Calculated properties

We ran PET-OMAD-S (machine-learned potential) on La2Cu2Au3 in C2/m (under 3 GPa pressure) and found that its volume is 19.6 Å³/atom. We ran MACE-MPA-0 (machine-learned potential) on Zr3Fe2Cu in P4/mmm and found that its volume is 16.6 Å³/atom. We ran PBEsol on Be2Zn2STe3 in R3m and found that its volume is 22.7 Å³/atom. When Ga3Al2N4P in Cm is calculated with PBEsol, the volume is 12.4 Å³/atom. As measured, PbO2 (P42/mnm) has a volume of 13.88 Å³/atom (diffraction). We ran PBEsol on PbO2 in Pnma and found that its volume is 13.4 Å³/atom. As measured, KO (Cmce) has a volume of 19.10 Å³/atom (diffraction). We ran HSE06 on KO in Cmce and found that its volume is 19.2 Å³/atom. When BaSiBi2 in Cmcm is calculated with PBEsol, the volume is 29.9 Å³/atom. When Ir5Pd in Cmmm is calculated with r2SCAN, the volume is 14.4 Å³/atom. When Pt7Al in Fm-3m (under 2 GPa pressure) is calculated with PBEsol, the volume is 14.7 Å³/atom. We ran r²SCAN+rVV10 on ThZrTiO6 in Cm and found that its volume is 13.7 Å³/atom. In experiments on LiBa4Ta3O12 (P63mc), the volume is 13.91 Å³/atom (diffraction). We ran PBEsol on LiBa4Ta3O12 in Im-3m and found that its volume is 13.6 Å³/atom. When Ag3CuSe2 in R32 (-1% (11-20) biaxial strain) is calculated with r2SCAN, the volume is 21.1 Å³/atom.